Computed values

We ran HSE06 hybrid DFT on Al(SeO$_3$)Br·6H$_2$O (space group R3) and found that its calculated minimum direct band gap is 6.15 eV. When Ti6GaPb (space group P-6m2) is calculated with DFT (PBE), the ρ$_{calc}$ is 6.66 g/cc, the E$_{coh}$ is 4.82 eV per atom and the N(E$_F$) is 0.78 per eV per atom. We ran r2SCAN+U on FeO$_6$Pa$_2$ (space group P4$_2$/mnm) and found that its formation enthalpy is -3.4 eV per atom. We ran HSEsol on Au$_3$CsS$_2$ (space group P6$_3$/mmc) and found that its volume per atom is 34 Å3/atom. Measurements on Au3CsS2 (P-3m1) find a volume of 28.11 Å³/atom (diffraction).